With r²SCAN, we obtain for VAu (space group P4/mmm) (remark: doubtful) a lattice parameter a of 2.724 Å, a c of 4.100 Å, a nearest-neighbor distance averaged over all atoms of 2.724 Å and a distance from gold to the closest atom in its first coordination shell of 2.724 Å.
With SevenNet-l3i5 (machine-learned potential), we obtain for Fe6NO (space group R-3) a lowest zone-centre optic mode frequency (negative when imaginary) of 57.61 1/cm.
With HSE06, we obtain for Heusler NbCo2Al (space group Fm-3m) a ΔHf of -0.56 eV per atom.
With optPBE-vdW, we obtain for Ba2CuP2 (space group Cmc21) (under +1.5% shear between [100] and [001]) a N(E) within ~0.2 eV of EF of 0.620 states/eV per atom.
Calculations on FeIr2Al3 (space group P4/mmm) with r²SCAN yield a magnetization M of 0.02 μB/atom.
Calculations on Ge3AsO4F3 (space group R3) (at 2 GPa) with HSE06 yield a calculated minimum direct band gap of 5.050 eV.
Calculations on ordered Ba0.5Sr0.5PbSe2 (space group P2/m) with r²SCAN yield a ΔHf of -1.51 eV per atom.
Calculations on MgMoN2 (space group R-3m) (on the lattice of MgTiN2) with PBEsol yield a ΘD (elastic) of 764.5 K.
With HSE06, we obtain for LiRuNiGa (space group F-43m) a N(E) within ~0.2 eV of EF of 0.479 states/eV per atom and a mean carrier speed at the Fermi energy of 7.034 10⁵ m/s.
With HSE06, we obtain for ScF3 (space group P63/mmc) a calculated E_gap of 7.24 eV.
Calculations on hexagonal TaB2 (under +1.2% shear between [0001] and [11-20]) with r2SCAN-L yield a N(E) within ~0.2 eV of EF of 0.350 states/eV per atom, a mean carrier speed at the Fermi energy of 8.469 10⁵ m/s, an energy relative to the unstrained structure of 0.895 meV/atom and a shearing stress of 2.538 GPa.
With PET-OMat-S (machine-learned potential), we obtain for AgIn3As2Te2 (space group P-4m2) (remark: without LO-TO splitting) a maximum zone-center phonon frequency (no LO-TO splitting) of 198 1/cm.
With HSEsol, we obtain for MnIrPt6 (space group I4/mmm) a calculated E_gap of 0.00 eV.
Calculations on PbHfSe3 (space group Amm2) with CAM-B3LYP yield a calculated minimum direct band gap of 4.253 eV.
With PBEsol, we obtain for YZnGa (space group P63/mmc) a ΔHf of -0.61 eV per atom.
With r²SCAN, we obtain for Sn3Bi2Se3Te3 (space group C2/m) a theoretical density of 6.733 g/cc, a nearest-neighbor distance averaged over all atoms of 2.984 Å, a lattice parameter a of 13.85 Å, a unit-cell edge length b of 6.100 Å, a c of 8.636 Å and a conventional unit-cell parameter β of 109.6 deg.
With TM, we obtain for Ca2YSe3 (space group P-3m1) (at the lattice parameters of Ca2YS3) a N(E) within ~0.2 eV of EF of 0.205 states/eV per atom.
With HSE06, we obtain for PbSnO3 (space group R-3) a calculated minimum direct band gap of 4.366 eV. As measured, PbSnO3 (Fd-3m) has a band gap of 2.8 eV (powder, UV-vis diffuse reflectance).
Calculations on AuPbBi (space group P3m1) (-1% biaxial strain in the (0001) plane) with r²SCAN (remark: doubtful) yield an energy relative to the unstrained structure of 1.076 meV/atom.
Calculations on Ti4MoCu3 (space group P4/mmm) with SCAN+rVV10 yield a magnetization M of 0.28 μB/atom.
With r2SCAN+D3(BJ), we obtain for LiS (space group Fm-3m) a ΔHf of -0.69 eV per atom.
Calculations on CuAuSn8 (space group C222) ((010) in-plane biaxial strain of +1.6%) with v2-sregTM yield a N(E) within ~0.2 eV of EF of 0.467 states/eV per atom.
Calculations on FeCoPd (space group Pnma) with PBEsol (remark: without LO-TO splitting) yield a maximum zone-center phonon frequency (no LO-TO splitting) of 257 1/cm.
With PBEsol, we obtain for La2Ni17 (space group R-3m) a bulk modulus K of 168 GPa.
Calculations on LaSc3As4Se4 (space group Pm) ((010) in-plane biaxial strain of +0.75%) with GW (G0W0@r2SCAN) yield a calculated E_gap of 0.41 eV.
Calculations on Pd7GeSi6 (space group P4/mmm) with MACE-MPA-0 (machine-learned potential) yield a ΔHf of -0.28 eV per atom.
Calculations on CoNi3Si4 (space group Pmc21) ((001) in-plane biaxial strain of -1.5%) with r²SCAN (remark: doubtful) yield an energy relative to the unstrained structure of 4.349 meV/atom.
With BLYP, we obtain for Ba2ScC4 (space group I4/mmm) (remark: doubtful: it includes the strain energy of another functional's geometry) a ΔHf of 0.93 eV per atom.
With PBEsol, we obtain for MnB4 (space group Immm) ((100) in-plane biaxial strain of -2.4%) a magnetization M of 0.11 μB/atom.
With vdW-DF-cx, we obtain for Ca2C (space group Fm-3m) a bulk modulus K of 58 GPa.
With AM05, we obtain for HfNi2Al5 (space group I4/mmm) ((001) in-plane biaxial strain of -4.5%) a calculated E_gap of 0.00 eV.
Calculations on In7N2P5 (space group I-4m2) with LAK yield a hole effective mass mh* harmonically averaged over directions of 0.134 m0.